Simulation summary

Formula, Symmetry, System, Functional, Remark, Result, expt.
SiO2 (silica), "Pna2_1, No. 33", ε_biax = -1.5% in the (001) plane, Vashishta (force field), -, V/N 13.8 Å^3/atom, unstrained SiO2 (P3121): volume = 12.58 Å³/atom (diffraction)
CoLaO2Se, "Pmm2, No. 25", lattice parameters set to LaCoO2S values, DFT-PBE, -, mean nearest-neighbour (NN) spacing 2.080 angstrom; average distance from the Se site to its 2 nearest neighbors 2.272 angstrom, -
Mn2NiSe4, "Fd-3m, No. 227", -0.75% axial strain in the [001] direction, DFT-PBE, doubtful, V/N 19.3 Å^3/atom, -
TaN (tantalum nitride), "P6_3/mmc, No. 194", lattice parameters set to MoN values, DFT-PBEsol, -, density of states within about 0.2 eV of the Fermi energy 0.271 states/eV per atom, -